Computed values

Hf3Co4Si4 [Immm]
functional: DFT-r2SCAN
computed bandgap energy: 0.00 eV

AlSi<sub>6</sub>C<sub>7</sub>H [P-3m1]
functional: r2SCAN+rVV10
volume: 10.3 Å3/atom

NaCl-type barium oxide
functional: DFT-r2SCAN
static k value: 59.3
observed: static permittivity 34 (at 248 and 333 K, 600 MHz)

BiPb<sub>2</sub>KSe<sub>2</sub>S<sub>2</sub> [R-3m]
functional: DFT-r2SCAN
computed bandgap energy: 1.19 eV

GaSr<sub>2</sub>Na<sub>3</sub>As<sub>2</sub>Te<sub>2</sub> [Ibam]
functional: r2SCAN+rVV10
formation energy from the elements: -1.12 eV per atom

Mo<sub>4</sub>V<sub>3</sub>Pd<sub>4</sub>N<sub>5</sub> [P-6m2]
functional: DFT-r2SCAN
formation energy from the elements: -0.67 eV per atom

α-LiAlO2 [R-3m]
functional: DFT-r2SCAN
volume: 8.0 Å3/atom
observed: LiAlO2 (P41212): volume 10.52 Å³/atom (diffraction)

RbKHfO<sub>4</sub> [C2/c]
functional: DFT-r2SCAN
formation energy from the elements: -2.33 eV per atom

CaIn2Se4 [Fddd]
functional: HSE06+D3
volume: 26.3 Å3/atom

InBF4 [Pnma]
functional: r2SCAN+rVV10
stabilisation energy of the self-trapped hole relative to the delocalised hole: 1.84 eV
depth of the hole polaron level: 3.89 eV

Ba<sub>3</sub>Ge<sub>2</sub>Si<sub>2</sub>Te [Cm]
functional: r2SCAN+rVV10
formation energy from the elements: -0.90 eV per atom

SrBaNF [R3m]
functional: r2SCAN+rVV10
formation energy from the elements: -2.07 eV per atom

Cs2ZnSnSe4 [P42/mcm]
functional: r2SCAN+rVV10
volume: 30.7 Å3/atom

La<sub>3</sub>AsTe<sub>3</sub> [Pnma]
functional: r2SCAN+rVV10
formation energy from the elements: -1.78 eV per atom

HfCe<sub>2</sub>O<sub>5</sub> [C2/c]
functional: DFT-r2SCAN
formation energy from the elements: -3.72 eV per atom

Ga<sub>2</sub>GeS [P-4m2]
functional: DFT-r2SCAN
formation energy from the elements: -0.35 eV per atom

Ga<sub>4</sub>Sb<sub>3</sub>As [P-43m]
functional: r2SCAN+rVV10
bulk modulus: 59 GPa

K2LaCo4Ge4 [I4/mmm]
functional: r2SCAN+rVV10
magnetization M: 0.00 μB/atom

Ce2W3O12 [C2/c]
functional: DFT-HSE06
remark: the magnetic order is undecided
maximum magnetic moment on an individual atom: 0.95 Bohr magnetons
spontaneous magnetization: 0.09 T
energetic preference for ferromagnetism over the lowest-lying alternative ordering: 0.0 meV per magnetic atom

(10-10) Mo<sub>5</sub>N<sub>3</sub> surface [P6<sub>3</sub>/mmc]
functional: DFT-r2SCAN
vacuum work function: 4.50 eV

Ge3Sb2O9 [P63/m]
functional: DFT-r2SCAN
minimum directional electron effective mass: 0.69 m_0
electron effective mass in the heaviest direction: 1.76 m_0
CB to CB+1 separation ΔE at the CBM k-point: 0.93 eV
smallest vertical gap to the next band up among states near the conduction band edge: 0.49 eV
abs(E<sub>c</sub>↑ − E<sub>c</sub>↓): 0.00 eV
minimum eigenvalue of the hole effective-mass tensor: 1.21 m_0

TiGeO4 [P2/c]
functional: DFT-r2SCAN
formation energy from the elements: -2.54 eV per atom

VSiSe<sub>3</sub> [R-3]
functional: r2SCAN+rVV10
magnetization M: 0.00 μB/atom

AgAu5 [R32], (11-20) surface
functional: DFT-r2SCAN
surface energy: 0.90 J m-2

VSc<sub>2</sub>C<sub>2</sub> [P-3m1]
functional: DFT-r2SCAN
bulk modulus: 125 GPa

Al<sub>6</sub>Ga<sub>8</sub>Sr<sub>12</sub>O<sub>32</sub>Te [I-4]
functional: DFT-r2SCAN
volume: 16.6 Å3/atom

CaIrSi [Pnma]
functional: DFT-PBEsol
magnetization M: 0.00 μB/atom

NiPd2Si3 [P21/c]
functional: DFT-r2SCAN
ρ: 7.12 g/cm3
energy above the convex hull of competing phases: 45 meV/atom
crystal binding energy relative to isolated atoms: 4.95 eV per atom
density of states at the Fermi energy: 0.26 per eV per atom

lithium orthotantalate [P2/c]
functional: DFT-HSE06
formation energy from the elements: -2.58 eV per atom

PaTlO<sub>3</sub> [Fd-3m]
functional: DFT-r2SCAN
ρ: 8.43 g/cm3
crystal binding energy relative to isolated atoms: 6.32 eV per atom

MgMoB4 [Pbam]
functional: DFT-r2SCAN
remark: −1.37 eV on another face
r²SCAN ΔE<sub>ads</sub>(N): -1.76 eV

scandium arsenide [P6<sub>3</sub>/mmc]
functional: DFT-r2SCAN
volume: 20.7 Å3/atom
observed: ScAs (Fm-3m): volume 20.39 Å³/atom (diffraction)